Q: What does DFT-r2SCAN give for WCoRu$_{3}$ [Cm, no. 8]?
A: The volume is 13 Å³/atom.

Task: estimate the DD-r²SCANH result for C8H16N2O8S2 [P-1] (at 6 GPa).
Answer: computed min. direct gap 6.015 eV

Task: estimate the HSE12 result for CsAgO$_{2}$ [Pmmm, no. 47].
Answer: computed min. direct gap 3.119 eV

Task: estimate the DFT-HSE06 result for CdZnSSe [P63mc] (+2% biaxial strain in the (10-10) plane, other dimensions held).
Answer: computed min. direct gap 2.037 eV, strain-induced change in total energy 7.048 meV atom⁻¹ and avg. in-plane stress (+ = tension) 2.505 GPa
In the lab, Cd0.5Zn0.5S0.5Se0.5 (wurtzite, P63mc) shows a band gap of 2.45 eV (film, 300 K, optical transmission).

Q: What does DFT (LDA) give for WMn$_{2}$InB$_{4}$ [Pmmm, no. 47] (remark: doubtful)?
A: The enthalpy of formation is -0.3 eV/atom.

Task: estimate the DFT-PBEsol result for yttrium hexaboride (YB$_{6}$) [Pm$\bar{3}$m, no. 221] (+2% uniaxial strain along [111]).
Answer: computed E$_{g}$ 0.0 eV

Task: estimate the DFT-PBEsol result for Pd3Ni3GeSi5 [P4mm] (-3.6% uniaxial strain along [110], other dimensions held).
Answer: N(E) within ~0.4 eV of E$_{F}$ 0.292 states/eV per atom, strain-induced change in total energy 17.53 meV atom⁻¹ and uniaxial normal stress (compression negative) -12.58 GPa

Task: estimate the rev-vdW-DF2 result for Sc$_{4}$ZrCd$_{5}$ [P4/mmm, no. 123] (on the lattice of Sc4ZrZn5).
Answer: N(E) within ~0.2 eV of E$_{F}$ 1.123 states/eV per atom

Task: estimate the DFT-PBEsol result for WCrPd$_{6}$ [Pmm2, no. 25] (on the lattice of WCrNi6).
Answer: net magnetic moment μ 0.0 μB per atom

Q: What does DFT-HSE06 give for In3Ga4P6As [R3m] (+3% biaxial strain in the (0001) plane)?
A: The computed E$_{g}$ is 1.1 eV.

Task: estimate the TM result for Fe4IrMnSi2 [P-4m2].
Answer: net magnetic moment μ 1.2 μB per atom

Task: estimate the DFT-PBEsol result for OsIn$_{3}$ [P4$_{2}$/mnm, no. 136].
Answer: volume 22 Å³/atom